Computed values

compound & space group & method & cell volume per atom [Å³ per atom] & experiment \\
\hline
Li2Sr9Zn4O14 & C2/m, monoclinic & HSE06 hybrid DFT & 15 & - \\
LaPt4B & P6/mmm & r2SCAN meta-GGA & 17 & - \\
Cs2Te5 & Cmcm, orthorhombic & r²SCAN+rVV10 & 42 & - \\
TaMn2B4 & Immm, orthorhombic & r2SCAN meta-GGA & 9 & - \\
Ni4AlGe3 & R3, rhombohedral & r2SCAN meta-GGA & 12 & - \\
FeSbO4 & I41md & r²SCAN+U & 11 & - \\
TiPt3Cu2 & Cmmm, orthorhombic & r2SCAN meta-GGA & 14 & - \\
ordered BeSe0.5S0.5 & P-4m2, tetragonal & r2SCAN meta-GGA & 16 & - \\
CaMgTe2 & R-3m, rhombohedral & r²SCANh & 29 & - \\
ScV3O9 & C2/c, monoclinic & HSE06 hybrid DFT & 17 & - \\
CaMg2Pd & Cmcm, orthorhombic & r2SCAN meta-GGA & 23 & - \\
CdTe (cadmium(II) telluride) & - & HSEsol & 34 & volume 34.01 Å³/atom (diffraction) \\